According to r2SCAN, spinel MgRh₂O₄ in Fd3̄m has a cell volume per atom of 11.2 Å3/atom. In experiments on it, the volume is 11.08 Å³/atom (diffraction).
At the r2SCAN level, clinopyroxene CaZnGe₂O₆ shows a r2SCAN electronic dielectric constant of 3.48.